Calculated properties

* Fe₈Sb₂O₁₅ (space group R32, rhombohedral): r2SCAN+U bulk modulus 46 GPa
* TiNi₆Pt₄ZnAl₈ (space group I4̄, tetragonal): DFT-r2SCAN bulk modulus 185 GPa
* La₄Y₂Cu₃P₃O₆ (space group Cmcm, orthorhombic): DFT-r2SCAN bulk modulus 115 GPa
* Zr16Cd5Ga5N8 (space group R3m): DFT-r2SCAN bulk modulus 135 GPa
* nickel digermanide (NiGe₂) (space group Cmcm, orthorhombic): DFT-r2SCAN bulk modulus 86 GPa
* Re₅Al₈ (space group I4/m, tetragonal): DFT-r2SCAN bulk modulus 196 GPa
* BaZrP₂ (space group R3̄m, rhombohedral): DFT-PBEsol bulk modulus 77 GPa
* Nb₂AlC MAX phase (space group P6₃/mmc, hexagonal): DFT-r2SCAN bulk modulus 186 GPa; vs experiment: bulk modulus = 165 GPa (polycrystal, ultrasonic speeds of sound)
* Ti₃SnC₂ MAX phase (space group P6₃/mmc, hexagonal): DFT-r2SCAN bulk modulus 170 GPa
* Fe2RhPt2Al (space group P2/m): DFT-r2SCAN bulk modulus 209 GPa
* ScTe2 (space group P-3m1): r2SCAN+D4 bulk modulus 26 GPa
* Li₂La₆Y₂Si₆O₂₄(O₂) (space group P1̄, triclinic): DFT-r2SCAN bulk modulus 99 GPa
* inverse perovskite La₃InO: r2SCAN+rVV10 bulk modulus 73 GPa
* KBaLaSiO₅ (space group Ima2, orthorhombic): DFT-r2SCAN bulk modulus 88 GPa
* BaZr9C6O6 (space group C2/m): DFT-r2SCAN bulk modulus 129 GPa
* keithconnite (Pd₂₀Te₇): DFT-r2SCAN bulk modulus 124 GPa
* Ru₄Cu (space group P3̄m1, trigonal): DFT-r2SCAN bulk modulus 282 GPa
* B1 chromium nitride: DFT-r2SCAN bulk modulus 267 GPa; vs experiment: bulk modulus = 257 GPa (powder, 300 K, synchrotron X-ray diffraction in a large-volume press)
* Co₂Ni₆Be₃ZnSi₄ (space group F4̄3m, cubic): DFT-r2SCAN bulk modulus 210 GPa
* tetragonal dysprosium pyrogermanate: DFT-PBEsol bulk modulus 147 GPa
* Cs₂PaO₃ (space group Cmcm, orthorhombic): r2SCAN+rVV10 bulk modulus 39 GPa
* Ti₁₃Si₃B₂₀ (space group P6̄m2, hexagonal): DFT-PBEsol bulk modulus 229 GPa
* KLa3PdPtTe3 (space group P-3m1): r2SCAN+rVV10 bulk modulus 46 GPa
* scheelite-type ScVO4 (space group I41/a): r2SCAN+U bulk modulus 174 GPa; vs experiment: ScVO4 (zircon, I41/amd): bulk modulus = 178 GPa (300 K, high-pressure powder XRD)